- magnesium thioaluminate [Pnma]: HSE06 computed least direct gap 4.07 eV; vs expt.: optical gap = 4.33 eV (at 13 K, by optical absorption, on a single crystal)
- AuSb15Si16Te48 [P1]: r2SCAN+rVV10 volume 32 Å³ per atom
- SrSi2O5 [P-1]: r2SCAN+rVV10 magnetic moment 0.0 μB per atom
- Eu2Mo2O7 [Fd-3m]: r2SCAN magnetic moment 1.5 μB per atom
- Ba3Si6O12N2 [P-3]: r2SCAN computed band gap 5.3 eV; vs expt.: optical gap = 5.25 eV (powder, Tauc plot with exponent 1/2, diffuse reflectance)
- Hf3BN2 [Immm]: r2SCAN density 12.88 g/cm³, energy above competing phases 10 meV/atom, cohesive energy 7.38 eV/atom, states at Fermi level 0.21 per eV per atom
- Ti3NbAl2 [P-3m1], (10-10)-oriented surface: r2SCAN surface energy 2.3 J/m²
- V7In [I4/mmm]: r2SCAN elongation of the equilibrium shape 1, flatness of the equilibrium shape 1.11, share of the equilibrium shape on its main form of face 20 %, mean surface energy of the equilibrium shape 2.13 J/m², formation energy of a 5 nm particle 0.235 eV per atom, sphericity of the equilibrium shape 0.95
- Cs3(O2)2 [P-1]: r2SCAN+rVV10 bulk modulus 15 GPa
- Nd6Ge3Se14 [P3]: HSE06 (remark: 4f levels left out) computed least direct gap 1.88 eV, computed band gap with spin-orbit coupling 1.74 eV
- hexagonal Al4SiC4: r2SCAN energy of the cheapest swap of two unlike atoms -0.82 eV
- Nd5AgSe8 [I-4]: G₀W₀@r2SCAN (remark: 4f levels left out) least direct gap by G0W0 from r2SCAN 2.69 eV, excess of the least direct gap over the band gap by G0W0 from r2SCAN 0.19 eV
- Sb3Te4 [R-3m]: r2SCAN+D4 volume 32 Å³ per atom
- PbHg2I6 [C2/m]: r2SCAN+rVV10 formation energy -0.4 eV per atom
- cadmium selenite [Pnma]: HSE06 computed least direct gap 4.91 eV, computed band gap with spin-orbit coupling 4.75 eV
- Er3InN [Pm-3m]: r2SCAN volume 21 Å³ per atom; vs expt.: volume = 21.25 Å³/atom (diffraction)
- LaHBr2 [P63/mmc]: HSE06 computed least direct gap 4.89 eV, computed band gap with spin-orbit coupling 4.87 eV
- RhZn16Sn15As24N8 [P1]: r2SCAN formation energy -0.1 eV per atom
- strontium zirconium selenide [Pnma]: the Wannier-Mott model (on r2SCAN's masses and permittivity) binding energy of the exciton by the Wannier-Mott model 0.066 eV, radius of the exciton by the Wannier-Mott model 11.8 Å
- Rb2AgVSe4 [Fddd]: r2SCAN+rVV10 magnetic moment 0.0 μB per atom
- Zr10In3Sb3 [Fmm2]: r2SCAN formation energy -0.6 eV per atom
- TlLaTiO4 [P4/nmm]: r2SCAN+rVV10 exfoliation energy 28.1 meV/Å²
- Hf3Bi2Sb [Cmcm]: r2SCAN+rVV10 volume 24 Å³ per atom
- MgCd4Se5 [I-4]: r2SCAN+rVV10 shear modulus 15 GPa, Young's modulus 41 GPa
- Ca2HfO4 [Pbam]: HSE06 computed least direct gap 5.47 eV
- Y2CS [R-3m]: HSE06 computed band gap 0.4 eV
- Ruddlesden–Popper Li2SrTa2O7 [I4/mmm]: r2SCAN density 6.75 g/cm³, energy above competing phases -1 meV/atom, cohesive energy 6.44 eV/atom
- BiScS3 [P21/m], (10-1)-oriented surface: r2SCAN+rVV10 adsorption energy of whole H2S in the try's functional -0.78 eV
- Gd2W4O15 [P21/c], interstitial Sc: r2SCAN (remark: with the framework broken) binding energy of one added Sc atom 1.68 eV
- Sr2SeBr2 [P-3m1]: HSE06 computed band gap 4.3 eV
- kesterite Na2ZnSnS4: r2SCAN+rVV10 formation energy -1.0 eV per atom
- Mg2CdZnO4 [I-42m]: r2SCAN+rVV10 formation energy -2.1 eV per atom